First-principles data

At the PET-OMAD-S (machine-learned potential) level, orthorhombic ordered In0.4Ga0.4Al0.2As [Imm2] shows a V/N of 24.9 Å^3/atom.
According to PBE, monoclinic CoCu [C2/m] has a V/N of 11.4 Å^3/atom.
At the PBE level, tetragonal BaRhAgAs2 [I-4m2] shows a V/N of 22.9 Å^3/atom.
Experimentally, ZnIn2S4 (R3m) has a volume of 22.65 Å³/atom (diffraction). According to LDA, rhombohedral ZnIn2S4 [R3m] has a V/N of 22.0 Å^3/atom.